r2SCAN predicts that TiGe2O6 in P42/mnm has an energy of formation of -2.3 eV per atom.

HSE06 predicts that CsIClF in P2$_1$/m has a calculated band gap of 3.9 eV.

the learned potential PET-MAD, at its own relaxed structure and not DFT's gives CaTc2Si2 in I4/mmm a volume in a learned potential, at its own relaxed structure of 17.24 Å³ per atom, a formation energy in a learned potential, at its own relaxed structures of -0.437 eV per atom and an energy above rivals in a learned potential, at its own relaxed structures of 79 meV per atom.

r2SCAN+D4 gives CdAlS$_2$ in C2/m a net moment of 0.0 μB per atom.

r2SCAN predicts that CaScMg6B4 in P3m1 (wavelength: 700, thickness: 10) has a yellowness b* of 2, a chroma C* of 3, a share of sunlight that a flat surface absorbs of 22 %, a transmittance of daylight through a film 10 nm thick of 30 %, a width of the hyperbolic range of photon energy of 0.00 eV and a contrast of the reflectance between polarisations at 700 nm of 4 points.

r2SCAN+rVV10 gives SrAs in P6$_3$/mmc a width of the hyperbolic range of photon energy of 1.65 eV, a chroma C* of 5, a lightness L* of 69, a redness a* of -2, a yellowness b* of -5 and a least plasma energy over polarisations of 0.71 eV.

r2SCAN+D4 predicts that GaAsCl$_8$ in P-4 has a density of 2.57 g/cm³ and an energy above competing phases of -18 meV/atom.

r2SCAN+rVV10 gives Na$_2$ZnSiTe$_4$ in C2 an energy above competing phases of 39 meV/atom.

Boltzmann equation in r2SCAN+rVV10 gives CaBr$_2$ in Pbcn (temperature: 300) a mean lattice thermal conductivity at 300 K by the Boltzmann equation in r2SCAN of 1.17 W/(m K).

PBEsol gives ScCoAl$_5$ in P4/mmm a resistivity at 300 K of 11 μΩ cm.

r2SCAN gives LiCePd$_2$P$_2$ in P-3m1 a volume of 16 Å³ per atom.

r2SCAN predicts that Dy$_3$BiGe$_3$S$_{12}$ in Cc (remark: 4f moments left out) has a net moment of 0.0 μB per atom.

r2SCAN gives Cu$_2$CdO$_2$ in I4$_1$/amd a mean electron mass of 0.84 electron masses.

r2SCAN gives Li$_2$AgIn in F-43m a volume of 18 Å³ per atom. Measurements on Li2AgIn (F-43m) find a volume of 17.74 Å³/atom (diffraction).

r2SCAN+D4 gives AlO(OH) in Pmn21 a calculated least direct gap of 6.96 eV.

Boltzmann equation in PET-MAD, on a structure that the potential relaxed and DFT didn't predicts that KY(TeO$_3$)$_2$ in P2$_1$/c (temperature: 300) has a mean lattice thermal conductivity at 300 K by the Boltzmann equation in a learned potential of 1.25 W/(m K), a lattice thermal conductivity in its best direction at 300 K by the Boltzmann equation in a learned potential of 1.59 W/(m K), a lattice thermal conductivity in its worst direction at 300 K by the Boltzmann equation in a learned potential of 1.03 W/(m K), a ratio of the best direction's lattice thermal conductivity to the worst's at 300 K by the Boltzmann equation in a learned potential of 1.54, a mean lattice thermal conductivity with one isotope of each element at 300 K by the Boltzmann equation in a learned potential of 1.25 W/(m K) and a mean width of the phonons, as a share of their frequency, at 300 K by the Boltzmann equation in a learned potential of 4.3 %.

PBEsol predicts that Zr$_3$NiIr$_2$Bi$_3$ in Imm2 has a volume of 21 Å³ per atom.

PBEsol with the coupling to phonons predicts that ScRuSb in F-43m has a Sommerfeld coefficient γ of 21.11 mJ/(mol K²).

r2SCAN predicts that Ba2LuBiO6 in Fm-3m has a bulk modulus of 133 GPa.

optB86b-vdW gives TeSe in P3121 a net moment of 0.0 μB per atom.

r2SCAN+rVV10 predicts that MgGaAlSe$_4$ in I-4 has a density of 4.13 g/cm³, an energy above competing phases of 1 meV/atom and a cohesive energy of 3.81 eV/atom.

r2SCAN predicts that Lu3GaZr2F20 in C2 has a static permittivity of 8.

r2SCAN gives TaMoH$_3$ in P4/nmm a net moment of 0.0 μB per atom.

r2SCAN, of the electrons alone, at long wavelengths gives NaLiO in P63/mmc a refractive index of 1.664 and a birefringence of 0.147.

isotropic Eliashberg theory in PBEsol predicts that NaRaAu in Cmcm has a superconducting temperature by isotropic Eliashberg theory of 0.0 K.

PBEsol predicts that Tc$_2$Pt$_3$B$_2$ in P-3m1 has a net moment of 0.0 μB per atom.

HSE06+D3 gives NaTlSe in Pnma a calculated band gap of 1.6 eV.

r2SCAN predicts that TaH in P4/nmm has a density of 14.78 g/cm³, an energy above competing phases of 19 meV/atom and a states at Fermi level of 0.14 per eV per atom. In the lab, TaH (phase not stated) shows a density of 15.1 g/cm³ (298 K).

LDA gives rhombohedral PbZrO$_3$ in R3m a volume of 14 Å³ per atom. In experiments on PbZrO3 (Pbam), the volume is 14.27 Å³/atom (100 K, diffraction).

r2SCAN predicts that InGaSiO$_4$ in P6$_3$ (no spin) has an energy of formation of -2.2 eV per atom.

r2SCAN predicts that Cd$_3$CrSe$_4$ in P-42m (remark: the magnetic order is undecided) has a net moment of 0.0 μB per atom.

HSE06 gives GeLi2S4Zn in Pmn21 a calculated least direct gap of 3.43 eV and a density of 2.90 g/cm³. In experiments on GeLi2S4Zn (α, orthorhombic), the density is 2.922 g/cm³ (X-ray density). In experiments on GeLi2S4Zn (β, monoclinic, Pc), the band gap is 3.49 eV.